Volume: calculated and measured

Zr3Fe (Cmcm). Calculations give 19.9 Å³/atom with MACE-MPA-0 (machine-learned potential), 19.97 Å³/atom with DFT-PBE, 19.93 Å³/atom with DFT (r2SCAN), 19.16 Å³/atom with DFT-PBEsol and 19.18 Å³/atom with EAM (force field). Measurements give 20.09 Å³/atom (diffraction).

NaS2 (I-42d). Calculations give 21.42 Å³/atom with PBE+D3(BJ), 23.01 Å³/atom with RPBE+D3, 21.93 Å³/atom with r²SCAN+rVV10, 22.6 Å³/atom with DFT (r2SCAN) and 23.34 Å³/atom with DFT-PBE. In the lab it is 22.62 Å³/atom (diffraction).

Sm7VO4Se8 (Pbam). Calculations give 22.05 Å³/atom with DFT (r2SCAN). Experiment gives 21.67 Å³/atom (diffraction).

Sr4GaON3 (Pbca). Calculations give 17.71 Å³/atom with DFT (r2SCAN). Measurements give 18.52 Å³/atom (150 K, diffraction).

CoTaTe2 (P21/c). Calculations give 24.52 Å³/atom with DFT-PBE, 24.02 Å³/atom with DFT (r2SCAN), 22.29 Å³/atom with r²SCAN+D3(BJ), 22.84 Å³/atom with r²SCAN+rVV10 and 22.34 Å³/atom with rev-vdW-DF2. In the lab it is 22.21 Å³/atom (298 K, diffraction).

LiRhSn4 (I4/mcm). Calculations give 20.94 Å³/atom with DFT (r2SCAN), 20.64 Å³/atom with r²SCAN+rVV10 and 21.52 Å³/atom with DFT-PBE. Experiment gives 20.55 Å³/atom (diffraction).

C9H6F3NOS (P21). Calculations give 10.85 Å³/atom with r²SCAN+rVV10. In the lab it is 11.78 Å³/atom (293 K, diffraction).

Rb4Zr3Se14 (C2/c). Calculations give 30.61 Å³/atom with r²SCAN+rVV10. In the lab it is 29.84 Å³/atom (153 K, diffraction).

C4H4Ag2O4S (P21/c). Calculations give 10.75 Å³/atom with r²SCAN+rVV10. Experiment gives 11.30 Å³/atom (296 K, diffraction).

Sr2InF7 (P21/c). Calculations give 13.66 Å³/atom with a learned potential, on a structure that the potential relaxed and DFT didn't, by a learned potential, on a structure that it relaxed and DFT didn't. Measurements give 13.81 Å³/atom (diffraction).

NaNd(SO4)2·H2O (P3121). Calculations give 12.06 Å³/atom with DFT (r2SCAN). Experiment gives 12.01 Å³/atom (296 K, diffraction).

BaSrFe4O8 (P-31m). Calculations give 14.72 Å³/atom with r²SCANh, 14.9 Å³/atom with DFT-PBE, 14.89 Å³/atom with r²SCAN+U and 14.7 Å³/atom with DFT (r2SCAN). Measurements give 14.88 Å³/atom (diffraction) and 14.83 Å³/atom (diffraction).

K5SnSb3 (P21/c). Calculations give 37.61 Å³/atom with r²SCAN+rVV10. Experiment gives 37.59 Å³/atom (diffraction).

CsPrHgSe3 (Cmcm). Calculations give 34.67 Å³/atom with DFT-PBE, 32.34 Å³/atom with HSEsol, 31.22 Å³/atom with HSE06+D3, 32.5 Å³/atom with r²SCAN+rVV10 and 33.7 Å³/atom with DFT (r2SCAN). Experiment gives 31.99 Å³/atom (153 K, diffraction).

AgC3N4H2 (Pna21). Calculations give 10.98 Å³/atom with r²SCAN+rVV10 and 11.66 Å³/atom with DFT (r2SCAN). Experiment gives 11.56 Å³/atom (298 K, diffraction).

C22H12S2 (P1). Calculations give 10.25 Å³/atom with rVV10 and 10.15 Å³/atom with r²SCAN+rVV10. In the lab it is 10.47 Å³/atom (93 K, diffraction).